As measured, AlSb (cubic, F-43m) has a density of 4.26 g/cm³ (298 K). As measured, AlSb (zincblende, F-43m) has a cohesive energy of 165 kcal/mol, or 3.58 eV per atom. According to r²SCAN, AlSb (F4̄3m, cubic) (non-spin-polarized) has a theoretical density of 4.19 g/cm³ and an atomisation energy per atom of 3.33 eV atom⁻¹.
At the r2SCAN, with a core hole level, NdAuAs₂ (Pnma, orthorhombic) (element: Au) shows a site-averaged gold 4f7/2 XPS binding energy calculated with a core hole of 84.30 eV and a largest Au 4f7/2 core-level shift between any two sites of 0.00 eV.
At the r²SCAN level, LiHg₂GaS₄ (I4̄2m, tetragonal) shows a ΔH_f of -0.70 eV atom⁻¹.
At the r2SCAN+rVV10 level, Cd₂NF (I4₁/amd, tetragonal) shows a net spin moment of 0.00 Bohr magnetons per atom.
At the r²SCAN level, K₂ZnTe₂ (Ibam, orthorhombic) (temperature: 300) shows a maximum directional lattice thermal conductivity at 300 K from the Boltzmann transport equation with r2SCAN of 1.40 W/(m·K), an average lattice thermal conductivity κ_L at 300 K without isotope scattering (Boltzmann transport equation, r2SCAN) of 0.96 W/(m·K), a fractional four-phonon contribution to the inverse lifetime of heat-carrying phonons at 300 K from Boltzmann transport theory at the r2SCAN level of 11 % and a cutoff MFP giving half of the total lattice thermal conductivity at 300 K by the BTE with the r2SCAN meta-GGA of 16.5 nm.
At the HSE06 level, RbAg₃TeSe (C2/m, monoclinic) shows a calculated band gap of 0.79 eV.
According to HSE06, KScTe₂ (P3m1, trigonal) has a calculated band gap of 1.78 eV.
At the full matrix elements in PBEsol, on HSE06's bands level, NaLi₂H₃ (Cmc2₁, orthorhombic) (carriers: holes) shows a μ_h from full matrix elements of 4 cm² V⁻¹ s⁻¹.
At the HSE06 level, KWB₃O₈ (P1, triclinic) shows a calculated direct band gap of 6.01 eV.
In the lab, BPS4 (alloy, Ibam) shows a band gap of 3.3 eV (UV-vis-NIR spectroscopy). According to optB86b-vdW, BPS₄ (I222, orthorhombic) has a calculated band gap of 1.81 eV.
At the r²SCAN level, NaAsSe₂ (Pm, monoclinic) shows a theoretical density of 4.14 g/cm³, a ΔE vs. competing phases of 27 meV atom⁻¹ and an atomisation energy per atom of 2.88 eV atom⁻¹.
According to r2SCAN+rVV10, CaMn₂Bi₂ (P3̄m1, trigonal) has a maximum eigenvalue of the hole effective-mass tensor of 1.13 m_0, an energy separation between the highest and second-highest valence bands at the VBM k-point of 0.00 eV, a closest approach in energy of the next band to the lowest conduction band in the vicinity of the CBM of 0.54 eV and a smallest energy separation to the next band among states near the valence band maximum of 0.00 eV.
According to r²SCAN, RbMg₂Sb₂ (I4/mmm, tetragonal) has a ΔH_f of -0.57 eV atom⁻¹.
According to r2SCAN, from the Fermi surface, YPdGe2 (Immm) has an average plasma frequency of 3.62 eV.
At the r²SCAN level, langbeinite K₂Mg₂(SO₄)₃ shows a net spin moment of 0.00 Bohr magnetons per atom.
According to r2SCAN+rVV10, vacancy-ordered double perovskite Cs₂TiBr₆ has a pressure derivative of the average refractive index (dn/dP) of 74.20 10⁻³ per GPa, a max. stress optical coefficient (SOC) of 41.26 per TPa, a largest longitudinal-mode acousto-optic figure of merit of 161.73 10⁻¹⁵ s³/kg and a Brillouin figure (n⁷p²/ρv)_max of 805 10⁻⁹ m² s/kg.